Compound	Space group	System	Functional	Remark	Result	measured
L12 LaPb3	Pm-3m	+2% biaxial strain in the (001) plane	LDA	-	computed electronic band gap 0.00 eV	unstrained LaPb3 (Pm-3m): band gap 0 eV (a metal, no gap)
Cr2Te3	R-3	-	LDA	-	E_f -0.10 eV/atom	-
kesterite copper manganese tin sulfide	-	-	RPBE	doubtful: so small a gap may close between the k-points	computed electronic band gap 0.04 eV	Cu2MnSnS4 (stannite, I-42m): band gap 1.59 eV (direct)
TiTaTe4	P-3m1	-	LDA	-	atomic volume 25.0 Å^3/atom	-
titania (TiO2)	P3_221	-	Buckingham (force field)	-	atomic volume 21.4 Å^3/atom	TiO2 (P42/mnm): volume 10.41 Å³/atom (diffraction)
RbYTiO4	I4mm	-	PBE	doubtful	electron effective mass m* 1.12 m_0	-
TaMoSTe3	P3m1	-3.6% uniaxial strain along [1-100]	optB88-vdW	-	atomic volume 25.1 Å^3/atom	-
Ti3Ta5C4	P3m1	biaxially strained by -3% in the (0001) plane, cell otherwise fixed	r2SCAN	-	computed electronic band gap 0.00 eV	-
Sn5Sb	Cm	+1.12% shear strain between [010] and [100]	PBE	-	near-Fermi-level density of states (DOS, window half-width ≈ 0.2 eV) 0.517 states/eV per atom; strain energy E_s 0.244 meV atom⁻¹; shearing stress (τ) 0.218 GPa	-
Ba2BiTaO6	R-3	-1% biaxial strain in the (0001) plane	HSE06@PBE	-	computed E_g^dir 3.733 eV	Ba2BiTaO6 (R-3): band gap 3.2 eV (film, 40 nm, optical absorption)
Mn2Sb2O5	P-3m1	external pressure of 3 GPa	rev-vdW-DF2	-	atomic volume 13.1 Å^3/atom	-
Li3Au	Fm-3m	-	MACE-MPA-0 (machine-learned potential)	without LO-TO splitting	ω_max(Γ) 349 cm^-1	-
cadmium metastannate (CdSnO3)	R32	-	WC	doubtful: it includes the strain energy of another functional's geometry	E_f -1.45 eV/atom	-
Na3Li2CoO4	Pmn2_1	-	r2SCAN	-	maximum local spin moment 2.900 μB	-
In2Al8P5Sb5	Cm	+4.5% axial strain along [010] at fixed cross-section	PBE	-	direction-averaged hole mass m_h (harmonic mean) 0.346 m_0; strain energy E_s 16.65 meV atom⁻¹; uniaxial tensile stress (negative in compression) 4.362 GPa	-
YScInN3	Imm2	-	SCAN	-	computed electronic band gap 1.62 eV	-
Mg2TiGeO6	R3	+3.6% (0001) biaxial strain	PBEsol	-	relative change in the (0001) interplanar spacing -2.237 %	-
tungsten disulphide (WS2)	-	nanosheet, in-plane strain: +1%, biaxial	PBEsol	-	electron affinity (EA) 3.99 eV	-
TiMoGe4	P2/c	in the unit cell of TiMoSi4	r²SCAN+rVV10	-	computed electronic band gap 0.00 eV	-
rutile tungsten dioxide	P4_2/mnm	-	PW91	-	atomic volume 11.3 Å^3/atom	WO2 (P21/c): volume 11.09 Å³/atom (diffraction)
HfMo2VO8	P-4m2	-	PET-OMat-S (machine-learned potential)	doubtful: it relaxed to a cell whose proportions differ from the given one's by over 8%	K_0 171 GPa	-
niobium phosphide (NbP)	I4_1md	+0.5% (001) biaxial strain	PBEsol	-	relative change in the (001) interplanar spacing -0.412 %	-
zinc-blende SiGe	F-43m	+1.2% biaxial strain in the (110) plane	PET-OMAD-S (machine-learned potential)	-	lowest q = 0 optical phonon frequency ν_opt (minus sign if imaginary) 393.4 cm^-1	-
Sn2CdSeTe2	P3m1	-	PBE	-	stiffness matrix element C44 20.28 GPa; VRH Poisson's ratio 0.317; polycrystalline longitudinal sound velocity 3.220 km/s; polycrystalline shear wave velocity 1.668 km/s; Debye temperature Θ_D from the average sound velocity 178.8 K	-
Hf2GeSiO8	I-4	+3% axial strain along [100] at fixed cross-section	MACE-MPA-0 (machine-learned potential)	-	strain energy E_s 11.37 meV atom⁻¹; uniaxial tensile stress (negative in compression) 11.60 GPa	-
TaSn2S5Se	P3m1	-	r²SCAN+D3(BJ)	-	near-Fermi-level density of states (DOS, window half-width ≈ 0.2 eV) 0.236 states/eV per atom	-
ZrWN2	P-6	-1.5% (10-10) biaxial strain	PBE	-	c 5.791 Å; ρ 10.80 g/cm³; avg. NN distance r_NN 2.094 Å; distance from nitrogen to the closest atom in its first coordination shell 1.999 Å; longest N bond length in the first coordination shell 2.254 Å; relative change in the (10-10) interplanar spacing 1.162 %	-
cubic strontium stannate	Pm-3m	-	GW (G₀W₀@LDA)	-	computed electronic band gap 3.20 eV	SrSnO3 (perovskite, Pnma): optical gap 4.06 eV
SnGe	P6_3mc	-	PET-OMAD-S (machine-learned potential)	-	E_f 0.04 eV/atom	-
HgZn4As3	P4/mmm	-	PBEsol	-	near-Fermi-level density of states (DOS, window half-width ≈ 0.2 eV) 0.287 states/eV per atom	-
LaNi2Sn2	I4/mmm	external pressure of 2 GPa	PBEsol	-	atomic volume 19.9 Å^3/atom	-
B2 rhodium aluminide	-	external pressure of 5 GPa	PBEsol	-	unit-cell edge length a 2.950 Å; ρ 8.400 g/cm³; avg. NN distance r_NN 2.555 Å; distance from rhodium to the closest atom in its first coordination shell 2.555 Å; longest Rh bond length in the first coordination shell 2.555 Å; relative volume change -2.204 %	RhAl (CsCl type, Pm-3m) at ambient pressure: a = 2.986 Å; RhAl (Pm-3m) at ambient pressure: density 8.1 g/cm³ (X-ray)